DFT results

compound & symmetry & system & experimental value & functional & remark & result \\
\hline
LaAuZn2Si & Imm2 & - & - & LDA & - & electronic density of states near the Fermi level (within about 0.2 eV) 0.363 states/eV per atom \\
Nb2WReSe8 & Pmm2 & Ta substituting for Re, 1/4 substitution & - & MACE-MPA-0 (machine-learned potential) & doubtful: it includes the strain energy of another functional's geometry & substitutional energy -2.40 eV \\
SrRhGa3 & I4mm & - & - & PET-MAD-S 1.6 (machine-learned potential) & without LO-TO splitting & highest Γ-point phonon frequency 222 1/cm \\
silver antimony disulfide & P-1 & Cd substituting for Ag (2-fold site), 1/8 substitution & - & PBEsol & - & substitutional energy 0.13 eV \\
Sr6Te3S2Se & C2 & - & - & BEEF-vdW & - & direction-averaged hole mass m_h (harmonic mean) 0.470 m₀ \\
Zr3TiN & R-3m & - & - & GAM & - & electronic density of states near the Fermi level (within about 0.4 eV) 0.974 states/eV per atom \\
TbH2O2Cl & P2_1/m & (010)-oriented surface, film thickness 3.6 Å & - & MACE-MPA-0 (machine-learned potential) & not the ground state; doubtful: the cells may differ in a second way, such as a distortion that only some of them made, so their differences needn't come from the stated change & surface energy per unit area 0.34 J/m² \\
Ag2CdGeSe3Te & Cm & (010)-oriented surface, film thickness 4.2 Å & - & HSE06 & - & CBM depth below vacuum 3.64 eV \\
TlYbS2 & R-3m & - & a = 3.935, c = 22.47 Å (trigonal alpha-NaFeO2 type, powder diffraction) & r2SCAN & - & lattice constant a 4.043 Å; cell length c 20.15 Å \\
V2AlC MAX phase & P63/mmc & - & a = 2.916, c = 13.13 Å & r2SCAN & - & lattice constant a 2.883 Å; cell length c 13.12 Å \\
CdZnGeO4 & Cmcm & neutral missing Zn atom, 28-atom cell, μ_i = μ_i(pure element) & - & MACE-MPA-0+D3(BJ) (machine-learned potential) & - & formation enthalpy 5.34 eV \\
NbWMo & I4mm & - & - & r2SCAN & - & formation energy -0.09 eV/atom \\